formula; space group; system; method; V/N [Å³ per atom]; expt.
zinc-blende SiGe; F-43m; -; r²SCAN; 21.4; -
Sr2ZnN2; I4/mmm; +0.75% biaxial strain in the (001) plane; PET-MAD-S 1.6 (machine-learned potential); 19.1; unstrained Sr2ZnN2 (I4/mmm): volume 19.24 Å³/atom (diffraction)
Ti3VCN3; P4mm; -; GFN1-xTB (tight binding); 8.8; -
nickel disilicide; Fm-3m; at 8 GPa; LDA; 12.3; NiSi2 (Fm-3m) at ambient pressure: volume 13.17 Å³/atom (diffraction)
CuAl3; I4/mmm; -; PBEsol; 14.8; -
In; I4/mmm; -; PBEsol; 25.5; volume 26.02 Å³/atom (diffraction)
ZnAlInSe4; I-4; -; LDA; 24.0; -
SrGa4; Fmmm; -; PBEsol; 20.6; SrGa4 (I4/mmm): volume 21.19 Å³/atom (diffraction)